Calculated properties

[PBE+D3(BJ)] Ga2AlAsSb2 (#8), neutral Ga monovacancy (V_{Ga}) (next to 1 As and 3 Sb), 36-atom host supercell: calculated HOMO-LUMO gap = 0.000 eV
[PBEsol] ScTaO4 (I41md): bulk modulus B_0 = 216 GPa
[PBEsol] YNbMo4 (#216), neutral Nb antisite on the Y site (Nb_{Y}), 24-atom host supercell: average DOS within approximately ±0.4 eV of the Fermi level = 0.722 states/eV per atom
[PET-OMat-S (machine-learned potential)] AuAgIn (#216): longitudinal sound velocity v_l (polycrystalline) = 2.495 km s⁻¹, polycrystalline transverse sound velocity = 0.242 km s⁻¹, θ_D from elastic constants = 28.98 K
[PBEsol] ZnZrO3(11-20) surface (#161), 10.6 Å thick film: mean NN distance = 1.966 Å, z_max − z_min of the slab's atomic positions = 10.06 Å, minimum nearest-neighbour distance = 1.831 Å
[PBEsol] BN, sheet: mean 2D Young's modulus = 276.9 N/m
[MACE-MPA-0 (machine-learned potential)] B2 FeRh(110) surface, 17.0 Å thick film: γ_surf = 1.89 J/m^2
[GFN1-xTB (tight binding)] InGa4As4P (I-4): bulk modulus B_0 = 62 GPa
[PBE] Ir2P, thin (111)-oriented layer, ~10 Å thick: average DOS within approximately ±0.2 eV of the Fermi level = 0.339 states/eV per atom
[PBE] WTiO4 (Cmmm), (100) surface, 13.3 Å film (remark: doubtful: it includes the strain energy of another functional's geometry): γ_surf = 0.69 J/m^2
[HSE06] SnSi11 (#115), neutral Si monovacancy (V_{Si}) (site 6 of 6), 24-atom host supercell: calculated HOMO-LUMO gap = 0.000 eV
[LDA] GeSSe, I substituting for Se in a sheet, 1 in 12 (remark: doubtful): workfunction = 6.00 eV
[r²SCAN] AlN (Fm-3m): atomic volume = 8.3 Å3/atom [measured: AlN (P63mc): volume 10.43 Å³/atom (diffraction)]
[LDA] LiRh2Si2 (P4/mbm), Ge substituting for Si, 1 in 12: average DOS within approximately ±0.4 eV of the Fermi level = 0.263 states/eV per atom
[PBEsol] CdCuO2 (#156), substitutional Fe impurity at the Cu site (Fe_{Cu}) (site 2 of 2), with 12.5% iron (remark: doubtful): electron spin polarization in an energy window around E_F = -7.92 %, cell spin magnetic moment = 6.968 μB
[r²SCAN] sphalerite ZnSe: atomic volume = 22.7 Å3/atom [measured: volume 22.55 Å³/atom (diffraction)]